compound; space group; case; method; remark; result; measured
tetragonal Ba2ScNbO6; P4/mmm; +1% [110] uniaxial strain; DFT-r2SCAN; doubtful; hole mass (harmonic mean over directions) 1.660 m_e; -
L11 NiCu; -; -1% biaxial strain parallel to (0001); WC; doubtful; magnetic moment 0.00 μB per atom; -
trigonal ZrSe2; P-3m1; -; PBE+D3(BJ); -; volume 24.3 Å³ per atom; -
Mo3Ru3P2; Pm; at 2 GPa; DFT-PBEsol; -; volume 13.9 Å³ per atom; -
tetragonal BaPbTi2O6; P4mm; -; DFT-r2SCAN; -; "lattice constant a 3.953 Å; density 7.031 g/cm³; mean distance to the nearest neighbour 2.074 Å"; -
trigonal IrOTe; P3m1; -; PBE+rVV10L; -; formation energy -0.02 eV per atom; -
B2 YAu; -; -; DFT-PBEsol; -; volume 22.3 Å³ per atom; volume = 22.54 Å³/atom (diffraction)
monoclinic TaSi4C5; Cm; -; DFT-PBE; -; "lattice constant a 5.464 Å; lattice constant b 3.154 Å; lattice constant c 13.30 Å; density 5.170 g/cm³; mean distance to the nearest neighbour 1.924 Å; β of the conventional cell 97.95 °"; -
orthorhombic Zr2Ni2GeSi; Pmn21; in the Ti2Ni2GeSi lattice; DFT-PBE; doubtful: the average over energy may be far from the value at the Fermi level itself, and can even change the other way; density of states within about 0.4 eV of the Fermi level 0.410 states/eV per atom; -
hexagonal NbWCo4; P-6m2; shear strain of +3.6% between the [0001] and [1-100] directions; DFT-r2SCAN; -; calculated band gap 0.00 eV; -
TaVS2Se2; P3m1; at 1.5 GPa; PBE+D3(BJ); -; magnetic moment 0.14 μB per atom; -
orthorhombic Au4In7Bi; Amm2; -; RPBE; -; volume 26.6 Å³ per atom; -
Se2S; C2; -2% biaxial strain in the (001) plane; PBE+D3(BJ); without LO-TO splitting; highest zone-center phonon 299 cm⁻¹; -
GaNiO3; R-3; -; revTPSS; "not the ground state; doubtful: the run may have ended in a false, metastable or unconverged electronic or spin state"; magnetic moment 0.00 μB per atom; -
monoclinic ordered ZnS0.75Se0.25; Pm; -0.75% [001] uniaxial strain; DFT-PBEsol; -; volume 19.9 Å³ per atom; -
tetragonal MnAlPb; P4/nmm; in the MnAlGe lattice; DFT-PBEsol; -; "mean distance to the nearest neighbour 2.455 Å; mean distance from the Pb site to its 9 nearest neighbours 2.698 Å"; -
Zr2CN; R-3m; -0.75% uniaxial strain along [11-20]; DFT-PBEsol; -; mean transverse strain 0.167 %; -
Ni; -; (001)-layered antiferromagnetic order; PW91; -; magnetic moment 0.00 μB per atom; Ni (fcc, Fm-3m): saturation moment per atom = 0.6 μB
monoclinic ordered Cd0.25Mg0.75O; Pm; -; MACE-MPA-0 (machine-learned potential); -; "shear modulus (Hill average) 35.37 GPa; Young's modulus (Hill average) 94.64 GPa"; -
rhombohedral YSc3Al3N7; R3m; +3.6% biaxial strain parallel to (0001); PET-MAD-S 1.6 (machine-learned potential); -; "energy relative to the unstrained cell 40.36 meV/atom; mean in-plane stress, positive in tension 16.21 GPa"; -
LiAgNb2O6; R3; +1.2% biaxial strain in the (0001) plane; DFT-PBE; doubtful; hole mass (harmonic mean over directions) 2.603 m_e; -
Re2SSe2Te; P-3m1; -; PBE+D3(BJ); -; volume 19.8 Å³ per atom; -
hexagonal WN; P-6m2; -; rSCAN; -; "density of states within about 0.2 eV of the Fermi level 0.503 states/eV per atom; mean Fermi velocity 7.213 10⁵ m/s"; -
trigonal CoNi2Si6; P-3m1; shear strain of +2.25% between the [1-100] and [0001] directions; DFT-PBE; -; "density of states within about 0.2 eV of the Fermi level 0.205 states/eV per atom; energy relative to the unstrained cell 1.360 meV/atom; shear stress 1.488 GPa"; -
Ti2W3; Fmmm; -; DFT-PBE; -; volume 16.2 Å³ per atom; -
tetragonal WCrO6; P4/mmm; -; DFT-PBE; -; lowest optical phonon at the zone centre (negative if imaginary) -563.4 cm⁻¹; -
tetragonal HfO2; -; -; HSE06@PBE; -; calculated band gap 6.44 eV; HfO2 (phase not stated): band gap = 6.0 eV (gate dielectric)
rock-salt SrTe; Fm-3m; -; DFT-PBE; -; calculated smallest direct gap 2.489 eV; smallest direct gap = 3.6 eV (optical spectroscopy)
GeBi2STe3; -; sheet; DFT-HSE06; -; calculated smallest direct gap 0.749 eV; -
α-Sn; Fd-3m; -; LDA (VWN); -; density of states within about 0.2 eV of the Fermi level 0.081 states/eV per atom; -
orthorhombic Ga2AlN3; Immm; -3% [100] uniaxial strain; PET-MAD-S 1.6 (machine-learned potential); -; "energy relative to the unstrained cell 12.26 meV/atom; uniaxial stress, positive in tension -15.11 GPa"; -
Pb3HgMgTe5; R3m; +1.6% uniaxial strain along [0001]; DFT-PBE; -; volume 32.6 Å³ per atom; -